{"compound": "Sr2Ti2SnO8", "space_group": "C2/m", "system": "constrained to the Ca2Ti2SnO8 lattice", "method": "HSE", "mean nearest-neighbor separation [angstrom]": 1.992, "mean Sr-site bond distance (CN = 6) [angstrom]": 2.417}
{"compound": "MnZn6", "space_group": "Cmmm", "method": "MACE-MPA-0 (machine-learned potential)", "ΔH_f [eV/atom]": 0.03}
{"compound": "BaFePdP2", "space_group": "F222", "method": "HSE", "magnetic moment [μB per atom]": 0.00}
{"compound": "N", "space_group": "P6_3/mmc", "system": "(0001) biaxial strain, ε = -1%", "method": "r²SCAN+D3(BJ)", "strain energy per atom [meV per atom]": 0.808, "average in-plane stress (tensile positive) [GPa]": -0.090}
{"compound": "Ca8Te3SeH8", "space_group": "C2/m", "method": "r²SCAN", "mean atomic volume [Å³ per atom]": 18.5}
{"compound": "MnPt2Ni8", "space_group": "C2/m", "method": "SevenNet-0 (machine-learned potential)", "bulk elastic modulus [GPa]": 234}
{"compound": "C15 HfW2", "method": "HSE", "near-Fermi-level density of states (DOS, window half-width ≈ 0.2 eV) [states/eV per atom]": 0.299}
{"compound": "YMnFeSi2", "space_group": "F222", "system": "I-4m2 order", "method": "GGA-PBEsol", "magnetic moment [μB per atom]": 0.55}
{"compound": "SrZrTeO6", "space_group": "P312", "system": "at 3 GPa", "method": "DD-r²SCANH", "energy at which optical absorption first reaches 10 per micrometre [eV]": 7.127, "reflectivity at 589 nm [%]": 7.594, "RI at 589 nm": 1.761, "k (589 nm)": 0.000, "RI at 193 nm": 2.047, "k (193 nm)": 0.007}
{"compound": "Hf3PtS7Se", "space_group": "P3m1", "method": "TASK", "CBM effective mass [mₑ]": 0.63}
{"compound": "CN2OSe2", "space_group": "P2_12_12_1", "system": "at 1 GPa", "method": "r²SCAN+D3(BJ)", "directionally averaged hole effective mass (harmonic mean) [mₑ]": 2.848}
{"compound": "Mn2Fe2Ni3", "space_group": "Imm2", "method": "MEAM (force field)", "lowest zone-center optical phonon frequency (negative if imaginary) [cm-1]": 80.00}
{"compound": "Ag2InAsTe4", "space_group": "I-4", "method": "PBE0", "computed energy gap [eV]": 1.64}
{"compound": "VRu2Zn", "space_group": "Fm-3m", "method": "SCAN", "near-Fermi-level density of states (DOS, window half-width ≈ 0.2 eV) [states/eV per atom]": 0.779, "average Fermi velocity [10⁵ m/s]": 3.538}
{"compound": "FrAg2CuSe2", "space_group": "C2/m", "method": "GGA-PBEsol", "remark": "doubtful", "CBM effective mass [mₑ]": 0.45}
{"compound": "Ga2Al4P3As3", "space_group": "Pm", "method": "mBJ", "directionally averaged hole effective mass (harmonic mean) [mₑ]": 0.314}
{"compound": "C2H14F4O5SeZr", "space_group": "P-1", "method": "rVV10", "computed energy gap [eV]": 4.59}
{"compound": "Co2NiGa3", "space_group": "P4/mmm", "system": "(001) biaxial strain, ε = -1.5%", "method": "r²SCAN", "relative change in the (001) interplanar spacing [%]": 2.622}
{"compound": "MgCd2Cl6", "space_group": "C2/m", "method": "rVV10", "directionally averaged hole effective mass (harmonic mean) [mₑ]": 1.700, "modulus of rigidity (Hill average) [GPa]": 11.29, "polycrystalline Young's modulus (Hill) [GPa]": 29.38, "Poisson's ratio (Voigt–Reuss–Hill average)": 0.301}
{"compound": "Ta8Ru3Mg", "space_group": "P4/mmm", "method": "BEEF-vdW", "ΔH_f [eV/atom]": -0.10}
{"compound": "SbICl6", "space_group": "P-42_1m", "method": "SevenNet-l3i5+D3(BJ) (machine-learned potential)", "mean atomic volume [Å³ per atom]": 33.3}
{"compound": "K2TeO2F4", "space_group": "I4/m", "method": "DD-r²SCANH", "computed min. direct gap [eV]": 8.597}
{"compound": "Mg6SnAl", "space_group": "P4/mmm", "system": "under biaxial strain of +1.5% in the (100) plane, other dimensions fixed", "method": "r²SCAN", "mean nearest-neighbor separation [angstrom]": 3.096, "shortest center-to-vertex distance in the Mg coordination polyhedron [angstrom]": 3.081, "longest Mg–neighbour distance in the first coordination sphere [angstrom]": 3.208}
{"compound": "Mg2YSbO6", "space_group": "R3", "method": "GGA-PBEsol", "CBM effective mass [mₑ]": 0.42}
{"compound": "CdSiN2", "space_group": "R-3m", "system": "constrained to the CdCN2 lattice", "method": "GGA-PBEsol", "near-Fermi-level density of states (DOS, window half-width ≈ 0.2 eV) [states/eV per atom]": 0.172, "average Fermi velocity [10⁵ m/s]": 3.113, "elastic modulus C11 [GPa]": 190.1, "elastic modulus C12 [GPa]": 131.6, "elastic modulus C13 [GPa]": 206.6, "elastic modulus C33 [GPa]": 304.5}
{"compound": "NiAuAg4", "space_group": "P4/mmm", "method": "SCAN", "remark": "doubtful: it includes the strain energy of another functional's geometry", "ΔH_f [eV/atom]": 0.36}
{"compound": "B11 TiAu", "space_group": "P4/nmm", "system": "+3% biaxial strain in the (110) plane", "method": "PET-OMAD-S (machine-learned potential)", "mean atomic volume [Å³ per atom]": 17.1, "measured": "unstrained TiAu (Pm-3m): volume = 17.23 Å³/atom (diffraction)"}
{"compound": "AsSb5", "space_group": "Cm", "system": "(001) biaxial strain, ε = -0.8%", "method": "r²SCAN+D3(BJ)", "strain energy per atom [meV per atom]": 0.550, "average in-plane stress (tensile positive) [GPa]": -0.373}
{"compound": "PtAgRu6", "space_group": "P2/m", "system": "constrained to the CoAgRu6 lattice", "method": "MACE-MPA-0 (machine-learned potential)", "bulk elastic modulus [GPa]": 314}
{"compound": "Zr6CuSn", "space_group": "Pm-3", "method": "LDA", "near-Fermi-level density of states (DOS, window half-width ≈ 0.2 eV) [states/eV per atom]": 0.739}
{"compound": "GeSnSTe", "space_group": "R3m", "system": "[11-20]–[0001] shear strain: +5.4%", "method": "GGA-PBEsol", "strain energy per atom [meV per atom]": 8.867, "shear stress τ [GPa]": 2.155}
{"compound": "Sc2Ge2O7", "space_group": "C2/m", "system": "constrained to the Sc2Si2O7 lattice", "method": "B3LYP", "computed energy gap [eV]": 6.91}